compound, space group, system, measured, method, remark, top zone-centre optical mode [1/cm]
ordered Cd0.5Hg0.5S, P3m1, -, -, PET-OMat-S (machine-learned potential), without LO-TO splitting, 274
lithium oxybromide, Pm-3m, in the Li3OCl lattice, -, DFT-LDA, without LO-TO splitting, 597
Cu4Co3Ni, P4/mmm, -, -, MACE-MPA-0 (machine-learned potential), without LO-TO splitting, 249
GeSi2C3, I-4m2, on the lattice of PbSi2C3, -, PET-OMat-S (machine-learned potential), without LO-TO splitting, 688
Ga2In2NSb3, R3m, -, -, MACE-MPA-0 (machine-learned potential), without LO-TO splitting, 516
Ag4SbAs, P4mm, -, -, PET-MAD-S 1.6 (machine-learned potential), without LO-TO splitting, 160
ordered Si0.5Ge0.5, Pmma, -, "Si0.5Ge0.5 (diamond-type random alloy, Fd-3m): highest zone-centre phonon = 490 cm⁻¹ (film, 300 K, Raman scattering)", GFN1-xTB (tight binding), without LO-TO splitting, 433
AuZn, Fd-3m, -, -, r2SCAN meta-GGA, without LO-TO splitting, 138
ordered Ta0.6Nb0.4C, C2/m, -, -, MACE-MPA-0 (machine-learned potential), without LO-TO splitting, 653
Ti2SnPb3O9, Cmmm, -, -, DFT (PBEsol), without LO-TO splitting, 773
gallium arsenide, -, -3% axial strain in the [001] direction, "unstrained GaAs (F-43m): highest zone-centre phonon = 269.1 cm⁻¹ (polycrystal, 295 K, micro-Raman)", MS2, without LO-TO splitting, 277
Sn8AuNi, C222, -, -, MACE-MPA-0 (machine-learned potential), without LO-TO splitting, 159
rutile titanium dioxide, -, (001)-plane biaxial strain: +1.5%, "unstrained TiO2 (rutile, P42/mnm): highest zone-centre phonon = 24.78 THz (B2g mode, Raman scattering)", DFT (PBE), without LO-TO splitting, 745
gallium niobate, P21/c, -, -, MACE-MPA-0 (machine-learned potential), without LO-TO splitting, 724
PdNiSi, F-43m, -, -, DFT (PBEsol), without LO-TO splitting, 294
NbScCa4Se8, C2/m, -, -, PET-MAD-S 1.6 (machine-learned potential), without LO-TO splitting, 306
hexagonal rubidium antimonide, P63/mmc, "-4.5% uniaxial deformation along [1-100], cell otherwise fixed", -, MACE-MPA-0 (machine-learned potential), without LO-TO splitting, 98
ordered CdS0.5Se0.5, P3m1, +1% axial strain in the [0001] direction, -, MACE-MPA-0+D3(BJ) (machine-learned potential), without LO-TO splitting, 253
CuPt-ordered In0.5Ga0.5As, R3m, "(0001) biaxial strain, ε_∥ = +2.4%, ε_⊥ = 0", -, DFT (PBE), without LO-TO splitting, 222
TaNbVN3, P-6, -, -, PET-MAD-S 1.6 (machine-learned potential), without LO-TO splitting, 709
HfZnO3, R3c, -, -, SevenNet-0 (machine-learned potential), without LO-TO splitting, 729
HfSiC2, P63mc, -, -, DFT (PBEsol), without LO-TO splitting, 839
BiSbTe3, -, "ultrathin sheet, biaxial strain ε_∥ = -1.5%", -, PET-OMAD-S+D3(BJ) (machine-learned potential), without LO-TO splitting, 186
half-Heusler BiPtGd, -, -, "highest zone-centre phonon = 140 cm⁻¹ (half-Heusler, single crystal, approximate, infrared-active transverse mode, 10-300 K, infrared reflectivity)", DFT (PBEsol), without LO-TO splitting, 131
ordered Ga0.75Al0.25As, P-4m2, (001)-plane biaxial strain: +1%, -, PET-OMat-S (machine-learned potential), without LO-TO splitting, 360
In4GaAs2Sb3, R3m, -, -, PET-OMAD-S (machine-learned potential), without LO-TO splitting, 210
ordered CsCl0.5Br0.5, P4/mmm, (001)-plane biaxial strain: +2.4%, -, PET-OMAD-S (machine-learned potential), without LO-TO splitting, 113
LiF2H, R-3m, (0001)-plane biaxial strain: +1%, -, DFT (PBE), without LO-TO splitting, 1622
PtScSb, F-43m, in the ScNiSb lattice, -, DFT (PBEsol), without LO-TO splitting, 293
carbon, R-3m, (0001)-plane biaxial strain: +2%, "unstrained C (diamond, Fd-3m): highest zone-centre phonon = 1332 cm⁻¹ (single crystal, Raman)", rev-vdW-DF2, without LO-TO splitting, 1464
PbCdO2, P4mm, -, -, DFT-LDA, without LO-TO splitting, 486
germanium selenide, -, "ultrathin sheet, in the SnSe lattice", -, RPBE, without LO-TO splitting, 234